When CaAl2Si2-type Cd2BaAs2 is calculated with PBEsol, the lowest Γ-point phonon frequency excluding acoustic modes (imaginary reported as negative) is 54.72 cm-1 and the lattice thermal conductivity κ_⊥ (normal to c) at 300 K is 4.011 W/m·K. In experiments on Cd2BaAs2 (P-3m1), the thermal conductivity is 2.83 W/(m K) (polycrystal, 295 K, laser flash).
When Sn7Si [R3m, no. 160] (biaxial ε_∥ = -0.75%, (11-20) plane) is calculated with PBEsol (remark: without LO-TO splitting), the top zone-centre optical mode is 312 cm-1.
When AlGa4ScN6 [P3m1, no. 156] is calculated with PBEsol, the formation energy from the elements is -0.88 eV/atom.
We ran PBEsol+U on Zn2CdMgS4 [R3m, no. 160] (ε_[11-20] = -2.4%, uniaxial) and found that its theoretical band gap is 1.60 eV.
We ran HSE06 on LiRbSe [P-6m2, no. 187] and found that its theoretical smallest direct gap is 3.119 eV.
We ran HSE06 on TaMgN2 [I41/amd, no. 141] and found that its theoretical band gap is 0.00 eV.
When WC-type NbN [P-6m2] is calculated with LDA (remark: doubtful), the ω_p ∥ c is 1.540 eV. Experimentally, NbN (Fm-3m) has a plasma energy of 7.17 eV (film, 295 K, Drude-Lorentz fit to published optical spectra).
When MoV2Te6 [C2/m, no. 12] (ε_[010] = -1.5%, uniaxial) is calculated with HISS, the theoretical band gap is 0.00 eV.
We ran MACE-MPA-0 (machine-learned potential) on Sc3SeTe2 [Immm, no. 71] and found that its bulk modulus K is 65 GPa.
We ran PBEsol on Zn2NaKP2 [P4mm, no. 99] (remark: doubtful) and found that its static k value is 16.3.
We ran optB88-vdW on AlNbTiC [P-3m1, no. 164] and found that its mean atomic volume is 14.5 Å^3/atom.
We ran HSE06 on YLaLiC3O9F [P3m1, no. 156] and found that its theoretical band gap is 5.93 eV.
We ran r2SCAN on AlMo2W [P42/mmc, no. 131] and found that its electronic density of states near the Fermi level (within about 0.2 eV) is 0.425 states/eV per atom.
When HgMg2O3 [Pmmm, no. 47] is calculated with r2SCAN, the formation energy from the elements is -1.91 eV/atom.
When BiMgCa2As [Cmc21, no. 36] is calculated with PBEsol (remark: doubtful), the static k value is 21.2.
When Fe3GaSn2 [P6/mmm] is calculated with HSE12, the maximum local spin moment is 3.053 μB.